Calculations on Nb5Pb [Cmmm] with PBEsol yield a cell volume per atom of 18.4 Å3/atom.

Calculations on WPt2 [Immm] (at 12 GPa) with r²SCAN yield a cell volume per atom of 14.6 Å3/atom.

With PBEsol, we obtain for HfZnGa2 [P4/mmm] a cell volume per atom of 15.9 Å3/atom.

Calculations on ordered Ga0.25Al0.75N [Amm2] (-1% [100] uniaxial strain) with PET-MAD-S 1.6+D3(BJ) (machine-learned potential) yield a cell volume per atom of 10.5 Å3/atom.

Calculations on NiPt3Si8 [Pm-3m] with MACE-MPA-0 (machine-learned potential) yield a cell volume per atom of 15.7 Å3/atom.

With PBEsol, we obtain for Ca3SnSe4 [P4/mmm] (under 1 GPa) a cell volume per atom of 25.2 Å3/atom.

Calculations on Hf3S4Te2 [C2/m] ((100) in-plane biaxial strain of +1%) with HSE06+D3(BJ) yield a cell volume per atom of 24.8 Å3/atom.

With r²SCAN, we obtain for Ca3Zn2P4 [C2/m] a cell volume per atom of 20.3 Å3/atom.

Calculations on Ga4Si3GeTe4 [Cm] with vdW-DF yield a cell volume per atom of 30.4 Å3/atom.

With LDA, we obtain for KAsTe2 [R3m] a cell volume per atom of 30.0 Å3/atom.

Calculations on Mn3Ir [Pm-3m] with LAK yield a cell volume per atom of 15.8 Å3/atom.

Calculations on half-Heusler TiIrAs [F-43m] ((001) in-plane biaxial strain of +0.5%) with vdW-DF-C09 yield a cell volume per atom of 17.2 Å3/atom.

Calculations on ZnTe (under 4 GPa) with Stillinger-Weber (force field) yield a cell volume per atom of 26.6 Å3/atom. Experiment gives ZnTe (F-43m) at ambient pressure a volume of 28.22 Å³/atom (diffraction).

With WC, we obtain for TaNb2N3 [P4/mmm] a cell volume per atom of 12.6 Å3/atom.

Calculations on Cr3Si-type Mo3Sn with LDA yield a cell volume per atom of 15.9 Å3/atom.

Calculations on tetragonal PbO with LDA yield a cell volume per atom of 19.0 Å3/atom. When it is measured, the volume is 19.83 Å³/atom (295 K, diffraction).

With PBEsol, we obtain for AlZr2Sn [I4/mmm] a cell volume per atom of 20.1 Å3/atom.

Calculations on Na2CdSnSe3S [P1] with r²SCAN yield a cell volume per atom of 29.5 Å3/atom.

Calculations on NaBr [P42/mnm] with r²SCAN yield a cell volume per atom of 36.3 Å3/atom. Experimentally, NaBr (Fm-3m) has a volume of 26.65 Å³/atom (305 K, diffraction).

Calculations on Hf3TiP4 [P3m1] with rev-vdW-DF2 yield a cell volume per atom of 17.3 Å3/atom.

With MACE-MPA-0 (machine-learned potential), we obtain for Gd3TiO [P-4m2] a cell volume per atom of 22.6 Å3/atom.

With HSE06, we obtain for MnGa [P213] (under 15 GPa) a cell volume per atom of 13.5 Å3/atom.

With r2SCAN+SOC, we obtain for SnGeP2 [I-42d] a cell volume per atom of 22.7 Å3/atom.

With r²SCAN, we obtain for Na3AuO [Pm-3m] (+2% biaxial strain in the (001) plane) a cell volume per atom of 19.2 Å3/atom.

With PBEsol, we obtain for Cu4In3AuSn4 [I-42m] a cell volume per atom of 20.4 Å3/atom.

Calculations on Pd4Ni [I4/mmm] (-1% [110] uniaxial strain) with HSE06 yield a cell volume per atom of 14.4 Å3/atom.

With optPBE-vdW, we obtain for Ti6Ge2Si [P-62m] a cell volume per atom of 16.3 Å3/atom.

With r²SCAN, we obtain for MgHgZn2S4 [R3m] ((0001) in-plane biaxial strain of +2.4%) a cell volume per atom of 22.5 Å3/atom.

With PBE0, we obtain for Cd6ZnS2Se5 [R3m] a cell volume per atom of 27.0 Å3/atom.

With MACE-MPA-0 (machine-learned potential), we obtain for WMoSiGe3 [Cm] (-1% [100] uniaxial strain) a cell volume per atom of 14.9 Å3/atom.

With PBEsol, we obtain for B4PAsSb2 [R3m] (-0.5% [11-20] uniaxial strain) a cell volume per atom of 15.1 Å3/atom.

With rVV10, we obtain for Li2ReBr2Cl4 [P-1] (remark: not the ground state) a cell volume per atom of 23.0 Å3/atom.